First-principles data

## Zr2CoCuSn2 (space group P-4m2)
DFT-r2SCAN results
shear modulus: 75 GPa
Young's modulus: 188 GPa

## ErRu2Si2 (space group I4/mmm)
DFT-r2SCAN results
shear modulus: 86 GPa
Young's modulus: 221 GPa

## Te2Se (space group C2/m)
r2SCAN+rVV10 results
shear modulus: 15 GPa
Young's modulus: 41 GPa

## Ge2TeI2 (space group R-3m)
r2SCAN+rVV10 results
shear modulus: 15 GPa
Young's modulus: 37 GPa

## InAlO3 (space group Pnma)
DFT-r2SCAN results
shear modulus: 74 GPa
Young's modulus: 192 GPa

## Ta2Nb2V7Ge (space group P-3m1)
DFT-r2SCAN results
shear modulus: 72 GPa
Young's modulus: 192 GPa

## Zn2HfTiN4 (space group Pc)
DFT-r2SCAN results
shear modulus: 80 GPa
Young's modulus: 209 GPa

## AgAsSe (space group Pnma)
DFT-r2SCAN results
shear modulus: 11 GPa
Young's modulus: 29 GPa

## MgFeH3 (space group Pm-3m)
DFT-r2SCAN results
shear modulus: 77 GPa
Young's modulus: 192 GPa

## TiVC2 (space group R-3m)
DFT-PBEsol results
shear modulus: 218 GPa
Young's modulus: 526 GPa

## AlTi2Nb2N5 (space group I4/mmm)
DFT-r2SCAN results
shear modulus: 178 GPa
Young's modulus: 446 GPa

## HfZrWC3 (space group P3m1)
DFT-PBEsol results
shear modulus: 205 GPa
Young's modulus: 498 GPa
measured: HfZrWC3 (alloy, Fm-3m): Young's modulus = 443 GPa (ultrasonic)